According to r2SCAN, Ba3 O9 Pb1 Zr2 (P-3m1) (remark: without LO-TO splitting) has a highest-frequency Γ mode without LO–TO splitting of 774 1/cm.

At the SevenNet-0 (machine-learned potential) level, Hf3VN (Pm-3m) (remark: without LO-TO splitting) shows a highest-frequency Γ mode without LO–TO splitting of 414 1/cm.

According to HSE06, Nb1 Ni1 (P4/nmm) (remark: without LO-TO splitting) has a highest-frequency Γ mode without LO–TO splitting of 258 1/cm.

At the HSE03 level, Au1 C1 Cu1 Sc2 (P4/mmm) (at p = 4 GPa) (remark: without LO-TO splitting) shows a highest-frequency Γ mode without LO–TO splitting of 714 1/cm.

According to PBEsol, As1 Ga2 In3 P4 (Imm2) (remark: without LO-TO splitting) has a highest-frequency Γ mode without LO–TO splitting of 346 1/cm.

At the PBEsol level, Cd1 Cu2 Pb1 S2 Se2 (C2) (with the lattice vectors of Cu2CdGeS2Se2) (remark: without LO-TO splitting) shows a highest-frequency Γ mode without LO–TO splitting of 349 1/cm.

At the MACE-MPA-0 (machine-learned potential) level, Al2 As3 In3 P2 (Imm2) (sheared by +1.5% between the [100] and [001] axes) (remark: without LO-TO splitting) shows a highest-frequency Γ mode without LO–TO splitting of 376 1/cm.

At the PBEsol level, CsSnSb (P3m1) (remark: without LO-TO splitting) shows a highest-frequency Γ mode without LO–TO splitting of 163 1/cm.

According to PBEsol, Cu2CdGeS2Se2 (Fmm2) (-3.6% biaxial strain in the (001) plane) (remark: without LO-TO splitting) has a highest-frequency Γ mode without LO–TO splitting of 346 1/cm.

According to HSE06, Ta1 W5 (Cmmm) ([001] axis strained by -3.6%, remaining dimensions unchanged) (remark: without LO-TO splitting) has a highest-frequency Γ mode without LO–TO splitting of 249 1/cm.

According to r2SCAN, TiZn2Si (P4/mmm) (remark: without LO-TO splitting) has a highest-frequency Γ mode without LO–TO splitting of 338 1/cm.

According to r2SCAN, Se1 Zn1 (under uniaxial strain of +0.75% in the [110] direction) (remark: without LO-TO splitting) has a highest-frequency Γ mode without LO–TO splitting of 204 1/cm. When unstrained Se1 Zn1 (zinc blende, F-43m) is measured, the highest zone-centre phonon is 205 cm⁻¹ (powder, 300 K, Raman scattering).

According to PET-OMAD-S (machine-learned potential), RhPtIrAl3 (P4mm) (remark: without LO-TO splitting) has a highest-frequency Γ mode without LO–TO splitting of 377 1/cm.

At the rVV10 level, N2 O2 Pt1 (R-3m) (at p = 1 GPa) (remark: doubtful: it relaxed to a cell whose proportions differ from the given one's by over 8%; without LO-TO splitting) shows a highest-frequency Γ mode without LO–TO splitting of 2415 1/cm.

According to r2SCAN, Ag2 Cs2 S4 Ti1 (C222) (remark: without LO-TO splitting) has a highest-frequency Γ mode without LO–TO splitting of 409 1/cm.

At the r2SCAN+D4 level, H5 K1 Rb4 (R-3m) (remark: without LO-TO splitting) shows a highest-frequency Γ mode without LO–TO splitting of 768 1/cm.

At the optPBE-vdW level, cubic CaSiO3 perovskite (Pm-3m) (+3% biaxial strain in the (110) plane) (remark: without LO-TO splitting) shows a highest-frequency Γ mode without LO–TO splitting of 673 1/cm.

At the PET-OMAD-S (machine-learned potential) level, cristobalite-type BPO4 (I-4) (at 8 GPa) (remark: without LO-TO splitting) shows a highest-frequency Γ mode without LO–TO splitting of 1080 1/cm.

According to PET-MAD-S 1.6 (machine-learned potential), At1 Ca2 O6 Rb1 (R-3) (remark: without LO-TO splitting) has a highest-frequency Γ mode without LO–TO splitting of 661 1/cm.

At the PBEsol level, Ag2 Ba1 P2 Sr1 (P-3m1) (under biaxial strain of -3.6% in the (0001) plane) (remark: without LO-TO splitting) shows a highest-frequency Γ mode without LO–TO splitting of 291 1/cm.

According to MACE-MPA-0 (machine-learned potential), Ba2 La1 O6 Zr1 (C2/m) ([010] axis strained by -2.4%, remaining dimensions unchanged) (remark: without LO-TO splitting) has a highest-frequency Γ mode without LO–TO splitting of 644 1/cm.

According to rVV10, S4 Se2 Sn3 (C2/m) (under uniaxial strain of -4.5% in the [010] direction) (remark: without LO-TO splitting) has a highest-frequency Γ mode without LO–TO splitting of 307 1/cm.

According to PBEsol, Al1 B1 N1 P1 (Pmc2_1) (remark: without LO-TO splitting) has a highest-frequency Γ mode without LO–TO splitting of 888 1/cm.

At the r2SCAN level, Al5 As7 In2 (I-4m2) (remark: without LO-TO splitting) shows a highest-frequency Γ mode without LO–TO splitting of 382 1/cm.